Simulation summary

Formula, Space group, Case, Method, Remark, Result, experimental value
CdTe, -, "(001) biaxial strain, ε = +1.5%", PET-OMAD-S (machine-learned potential), -, "orientation-averaged phonon thermal conductivity at room temperature 6.666 W/m·K; basal-plane (⊥ c) lattice thermal conductivity at room temperature 6.729 W/m·K; κL,c(300 K) 6.541 W/m·K; isotopically pure lattice thermal conductivity κ_pure at room temperature, averaged over x, y and z 6.813 W/m·K", "unstrained CdTe (F-43m): thermal conductivity = 7.5 W/(m K) (300 K); unstrained CdTe (zincblende, F-43m): thermal conductivity = 0.06 W/(cm K)"
zinc blende HgSe, F4̄3m, -, PBE+D4, -, average volume per atom 30 Å3/atom, volume = 27.98 Å³/atom (diffraction)
AlAs, -, -, r²SCAN, -, effective mass of electrons 0.31 m0, "electron mass = 0.71 m_e (density-of-states, X minimum)"
trigonal B₈P₇N, P3m1, -, PBEsol, -, calculated Vickers hardness (empirical relation) 25.74 GPa; aggregate compressional wave velocity VP 11.58 km/s; transverse wave speed cT in a polycrystalline solid 7.473 km/s; Debye temperature derived from elastic moduli 1105 K, -
antifluorite Na₂Se, -, "(110) biaxial strain, ε = -2%", LDA, -, average volume per atom 24 Å3/atom, unstrained Na2Se (Fm-3m): volume = 26.31 Å³/atom (diffraction)
Nb, -, -, r²SCAN, -, "near-Fermi-level density of states (DOS, window half-width ≈ 0.4 eV) 1.299 states/eV per atom", -
Al3NP2, P3m1, +0.8% biaxial strain in the (11-20) plane, PET-OMat-S (machine-learned potential), -, strain energy 1.315 meV per atom; average in-plane stress (tensile positive) 1.517 GPa, -
rhombohedral CaZnC₂O₆, R3̄, -, PET-OMAD-S (machine-learned potential), -, average volume per atom 11 Å3/atom, -
zinc blende SiGe, -, "-1.5% biaxial strain parallel to (001), zero out-of-plane strain", PBEsol, -, effective mass of electrons 0.26 m0, -
tetragonal ScAlN₂, P4̄m2, "(001) biaxial strain, ε = -2.4%", PBEsol, -, lattice strain Δd/d0 of the (001) planes 2.811 %, -
tetragonal NiRuAl₂, P4/mmm, -, PBEsol, -, "bulk resistivity × MFP, directional mean 12.17 10⁻¹⁶ Ω m²; in-plane ρλ product 10.57 10⁻¹⁶ Ω m²; bulk resistivity × MFP, c direction 17.50 10⁻¹⁶ Ω m²; VRH Poisson's ratio 0.262; aggregate compressional wave velocity VP 6.897 km/s; transverse wave speed cT in a polycrystalline solid 3.916 km/s", -
tetragonal BaZnSbF, P4/nmm, -, PBEsol, -, frequency of the lowest Γ-point optical mode (negative values denote imaginary frequencies) 32.09 cm⁻¹, -
tetragonal BaO2, I4/mmm, +1.2% biaxial strain in the (001) plane, PBEsol, doubtful, minimum first-shell distance around Ba 2.617 Å, -
trigonal ScAl₂N₃, P3m1, uniaxial [0001] strain of +2%, PBE, -, average volume per atom 12 Å3/atom, -
half-Heusler ScNiSb, F-43m, at 10 GPa, PET-OMat-S (machine-learned potential), -, average volume per atom 17 Å3/atom, -
CdO, Fm-3m, +1.5% biaxial strain in the (111) plane, PBE+D3(BJ), -, average volume per atom 14 Å3/atom, unstrained CdO (Fm-3m): volume = 12.95 Å³/atom (diffraction)